First-principles data

AgBiTe [C2/c] by DFT-PBEsol (remark: without LO-TO splitting) -> highest optical phonon frequency at Γ 159 1/cm
Bi2O6Te [Cmce, No. 64], +1% [010] uniaxial strain by EV93 -> calculated electronic band gap 1.9 eV
As2Mo2P [Cm, No. 8] by DFT-HSE06 -> calculated electronic band gap 0.0 eV
indium gallium phosphide (In2Ga3P5) [Cm, No. 8], using the In2Ga3As5 cell parameters by DFT-HSE06 -> calculated direct band gap 1.223 eV [lab value: Ga0.6In0.4P (alloy, F-43m): band gap 1.85 eV (approximate, 30-35 nm film made by In ion implantation into GaP(111) and annealing)]
AcLaSeTe3Tl2 [Pm, No. 6] by B3LYP -> calculated electronic band gap 2.4 eV
W6IrRh [Pm-3] by DFT-PBEsol -> density of states N(E) averaged over approximately EF ± 0.2 eV 1.004 states/eV per atom, Voigt–Reuss–Hill shear modulus 134.7 GPa, polycrystalline Young's modulus (Hill) 355.4 GPa, second-order elastic constant C11 628.9 GPa, second-order elastic constant C12 175.6 GPa, second-order elastic constant C44 93.82 GPa
Cu-Sn compound Cu3Sn4 [P-3m1, No. 164] by DFT-r2SCAN -> density of states N(E) averaged over approximately EF ± 0.2 eV 0.324 states/eV per atom
cesium indium bismuth iodide (Cs2InBiI6) [Fm-3m, No. 225], +3% (111) biaxial strain by evGW0@PBEsol -> calculated electronic band gap 1.1 eV
ZnHfO3 [R-3] by DFT-HSE06 (remark: doubtful: it includes the strain energy of another functional's geometry) -> enthalpy of formation -2.8 eV per atom
Co2AgSi4 [R-3m] by DFT-PBEsol (remark: without LO-TO splitting) -> highest optical phonon frequency at Γ 381 1/cm
SSeTeZn3 [Imm2, No. 44], -1.5% [010] uniaxial strain by DFT-r2SCAN -> calculated electronic band gap 1.5 eV
Ru2B3 [P63/mmc], at 5 GPa by DFT-r2SCAN -> cell volume per atom 9 Å3/atom [lab value: Ru2B3 (P63/mmc) at ambient pressure: volume 9.36 Å³/atom (diffraction)]